Computed values

Compound & Symmetry & Case & Method & Remark & Result & measured \\
\hline
Zr3S5Te & R3 & - & HSE06+D3 & - & V/N 25.1 Å³ per atom & - \\
CaFeO3 & Pnma & (100) surface, 7.9 Å film & HSE06 & - & net spin moment 0.80 μB/atom & - \\
TaNb$_{2}$C$_{2}$ (tantalum niobium carbide) & R-3m & - & PET-OMat-S (machine-learned potential) & without LO-TO splitting & ω$_{max}$(Γ) 619 cm-1 & - \\
Nb$_{2}$AlSb$_{3}$ (niobium aluminum antimonide) & P-4m2 & neutral Sb$_{i}$ center, 24-atom cell, from the pure elements & r²SCAN+SOC & doubtful: it includes the strain energy of another functional's geometry & energy of formation 6.27 eV & - \\
wurtzite-derived Zn$_{2}$PN$_{3}$ & - & - & DD-r²SCANH+SOC & - & calculated widest gap in the density of states around E$_{F}$ 4.749 eV; calculated highest occupied to lowest unoccupied eigenvalue gap 4.749 eV & band gap 4.2 eV (powder, N K-edge X-ray emission and absorption spectroscopy) \\
ScHfPt$_{4}$Si$_{2}$ (scandium hafnium platinum silicide) & Amm2 & - & r²SCAN & - & formation energy -1.17 eV/atom & - \\
Hf2RhZn & P4/mmm & (110) surface, 11.6 Å film & r²SCAN & - & calculated bandgap energy 0.00 eV & - \\
In$_{3}$Al$_{3}$B$_{2}$N$_{8}$ & Cmm2 & neutral V$_{N}$ center (site 4 of 4), 32-atom cell, from the pure elements & r²SCAN & - & energy of formation 1.69 eV & - \\